Computed values

germanium (Ge) in C2/m, no. 12 | CHGNet 0.3.0 (machine-learned potential) (remark: without LO-TO splitting) | top zone-centre optical mode 201 cm^-1 [observed: Ge (diamond cubic, Fd-3m): highest zone-centre phonon = 300.5 cm⁻¹ (300 K, micro-Raman spectroscopy)]
RuCoAg<sub>2</sub>Al<sub>6</sub> in P3m1, no. 156, -2.4% isotropic strain within the (10-10) plane | r2SCAN | c 10.12 Å | calculated density 5.811 g/cc | average nearest-neighbor distance 2.453 Å | d<sub>min</sub>(Al–first shell) 2.401 Å | longest Al bond length in the first coordination shell 2.842 Å | (10-10) out-of-plane strain 1.900 %
ScAuAl in P-62c | r2SCAN | average DOS within approximately ±0.4 eV of the Fermi level 0.424 states/eV per atom
ZrCoGe in Pnma, +0.5% biaxial strain in the (001) plane | r2SCAN | longest Zr bond length in the first coordination shell 3.490 Å | (001) out-of-plane strain -0.429 %
PtRuNiSi3 in Pm, No. 6 | TM | average DOS within approximately ±0.4 eV of the Fermi level 0.293 states/eV per atom
CoNiGe2Si2 in R3m | PET-OMat-S (machine-learned potential) | enthalpy of formation -0.28 eV per atom
ZnAl<sub>2</sub>B<sub>6</sub> in P6<sub>3</sub>/mmc, no. 194 | HSE12s (remark: doubtful: it includes the strain energy of another functional's geometry) | E − E(P6/mmm order, 50% unlike pairs) 5.762 meV per atom
Nb<sub>4</sub>Pd<sub>3</sub>PtSi<sub>8</sub> in I-42m, no. 121 | r2SCAN | V/N 15.1 Å^3/atom